Calculated properties

Ag5SnY6 (Immm, orthorhombic) was studied in r²SCAN (remark: metallic, and in good metals electrons carry most of the heat), where its bulk over shear modulus equals 2.51, its longitudinal sound speed equals 4.00 km/s, its transverse sound speed equals 2.04 km/s, its mean sound speed equals 2.29 km/s, its Debye temperature equals 235 K and its minimum lattice thermal conductivity equals 0.54 W/(m K).
BiCl2CuS (Cmcm, orthorhombic) was studied in r²SCAN, where its bulk over shear modulus equals 2.18, its longitudinal sound speed equals 3.63 km/s, its transverse sound speed equals 1.94 km/s, its mean sound speed equals 2.17 km/s, its Debye temperature equals 230 K and its minimum lattice thermal conductivity equals 0.53 W/(m K). In experiments on it, the mean speed of sound is 1.633 km/s (orthorhombic Cmcm, ceramic, 300 K, pulse-echo ultrasound).